DFT results

Q: What does r2SCAN meta-GGA give for a (110)-oriented Ba3Mg2 surface (space group P4/mmm) (12.1 Å thick film)?
A: The specific surface energy is 0.39 J/m2.

Q: What does r2SCAN meta-GGA give for a (001)-oriented PtNi2 surface (space group I4_1/amd) (22.0 Å thick film)?
A: The magnetic moment per atom is 0.69 μ_B/atom.

Q: What does PBEsol+D3(BJ) give for a neutral Ge antisite on the Sn site in GeSiCSn (space group I2_12_12_1) (32 atoms/cell)?
A: The theoretical largest gap near EF is 0.382 eV and the theoretical occupied-unoccupied gap is 0.382 eV.

Task: estimate the r2SCAN+D3(BJ) result for TaWS4 (space group P-6m2).
Answer: cell length a 3.246 angstrom and lattice parameter c 12.29 angstrom

Task: estimate the PET-OMAD-S (machine-learned potential) result for YRh4Ge2 (space group P4_2/mnm).
Answer: bulk modulus B 177 GPa

Task: estimate the DFT-LDA result for RbAlSbH (space group R3m) (remark: doubtful: it includes the strain energy of another functional's geometry).
Answer: formation energy from the elements -0.38 eV atom⁻¹

Q: What does HSE06 hybrid DFT give for a (11-20)-oriented In4AlN2As3 surface (space group R3m) (5.9 Å thick film) (remark: doubtful: it includes the strain energy of another functional's geometry)?
A: The specific surface energy is 0.51 J/m2.

Task: estimate the HISS result for a (010)-oriented ZnSnO3 surface (space group Pnc2) (15.6 Å thick film).
Answer: theoretical lowest direct bandgap 3.413 eV
As measured, bulk ZnSnO3 (R-3) has an optical gap of 3.7 eV (at an unstated temperature, by optical absorption).

Task: estimate the rVV10 result for a neutral Se antisite on the Te site (next to 1 Hf and 2 Zr) in HfZrSe3Te (space group Pm) (relative to the pure elements, supercell of 24 atoms).
Answer: defect formation enthalpy ΔHf -0.71 eV

Task: estimate the DFT (PBEsol) result for a sheet of WReS4.
Answer: N(E) within ~0.4 eV of EF 0.404 states/eV per atom

Task: estimate the vdW-DF result for a (101)-oriented ThCr2Si2-type BaRu2As2 surface (3.9 Å thick film).
Answer: E_vac − E_CBM 3.79 eV

Task: estimate the DFT (PBEsol) result for a neutral Ta vacancy in TaNbFe2B2 (space group Amm2) (30-atom cell).
Answer: N(E) within ~0.4 eV of EF 0.513 states/eV per atom, near-EF spin polarization -8.77 %, net spin magnetization integrated over the cell 19.58 μ_B and largest single-site spin moment (m_max) 2.265 μ_B

Task: estimate the rev-vdW-DF2 result for Hf6InGaN (space group P3m1).
Answer: N(E) within ~0.4 eV of EF 0.838 states/eV per atom

Q: What does v2-sregTM give for TiPt3Si6 (space group P3m1)?
A: The N(E) within ~0.2 eV of EF is 0.403 states/eV per atom.

Q: What does HSE06 hybrid DFT give for the (100) surface of TiSiO4 (space group P-421m) (8.7 Å film)?
A: The E_vac − E_CBM is 4.93 eV.

Q: What does HSE06 hybrid DFT give for a (10-10)-oriented Ca4Pt3Ag surface (space group R-3m) (7.1 Å thick film) (remark: doubtful: it includes the strain energy of another functional's geometry)?
A: The specific surface energy is 0.84 J/m2.

Task: estimate the HSE06 hybrid DFT result for Ca substituting for Ba in Ba4O3 (space group P-43m) (1 in 16).
Answer: ΔE_sub -0.16 eV

Task: estimate the r2SCAN meta-GGA result for In substituting for Ti (site 2 of 2) in La4Ti3O12 (space group R-3) (1 in 6).
Answer: ΔE_sub 7.47 eV

Q: What does DFT (PBEsol) give for Ag2In3 (space group C2/m)?
A: The formation energy from the elements is 0.00 eV atom⁻¹.

Q: What does PBEsol+DMFT give for Ir12CoNi2 (space group I4/m)?
A: The max. long-lived d moment (PM state) is 0.662 μ_B, the maximum instantaneous local moment of a d shell is 1.618 μ_B and the quasiparticle mass enhancement is 1.256.

Q: What does r2SCAN+SOC give for ScGe3 (space group Cmcm)?
A: The N(E) within ~0.2 eV of EF is 0.321 states/eV per atom.

Q: What does mTASK give for a neutral Cl vacancy in RbMgCl3 (space group Pm-3m) (40 atoms/cell)?
A: The net spin magnetization integrated over the cell is 1 μ_B and the largest single-site spin moment (m_max) is 0.031 μ_B.

Task: estimate the HSE06 hybrid DFT result for a (10-10) film of Nb2RuAl3 (about 13 Å thick (on the ordered crystal's own axes), with Ge for the outermost Al).
Answer: work function 4.06 eV

Q: What does r2SCAN+SOC give for TiNbMo14 (space group Cmmm)?
A: The N(E) within ~0.4 eV of EF is 0.525 states/eV per atom.

Task: estimate the r2SCAN meta-GGA result for Ge substituting for Bi in Ti6ZnBi (space group Pm-3) (1 in 4).
Answer: N(E) within ~0.4 eV of EF 1.269 states/eV per atom

Task: estimate the HISS result for Sn on the Se site (site 1 of 2) in β-SeO2 (1-in-16 replacement).
Answer: theoretical largest gap near EF 4.885 eV and theoretical occupied-unoccupied gap 4.885 eV

Q: What does HSE06 hybrid DFT give for Ti2MoAu (space group P4/mmm)?
A: The N(E) within ~0.2 eV of EF is 0.622 states/eV per atom and the average band velocity magnitude at EF is 3.971 10⁵ m/s.

Task: estimate the BLYP result for a neutral Ir vacancy (site 1 of 2) in RuIr2Co (space group I-4m2) (relative to the pure elements, supercell of 32 atoms) (remark: doubtful: it includes the strain energy of another functional's geometry).
Answer: defect formation enthalpy ΔHf 1.21 eV

Q: What does r2SCAN meta-GGA give for a neutral Hg-on-Se antisite (next to 1 Hg and 3 Zn) in Hg3ZnSe2Te2 (space group R3m) (32-atom cell, from the pure elements)?
A: The defect formation enthalpy ΔHf is 2.45 eV.

Task: estimate the DFT (PBEsol) result for a neutral Al vacancy in InAl2As3 (space group Cmc21) (36-atom cell) (remark: doubtful).
Answer: net spin magnetization integrated over the cell 0.469 μ_B and largest single-site spin moment (m_max) 0.073 μ_B

Q: What does optB88-vdW give for Cu substituting for Si in epsilon-FeSi (space group P213) (1 in 16) (remark: doubtful: the moment doesn't fit the electron count, so bands are partly filled on this k-mesh)?
A: The net spin magnetization integrated over the cell is 3.831 μ_B and the largest single-site spin moment (m_max) is 0.855 μ_B.

Q: What does HSE06 hybrid DFT give for a (001)-oriented BiGaO3 surface (space group Pcca) (14.9 Å thick film)?
A: The ionization energy is 5.42 eV.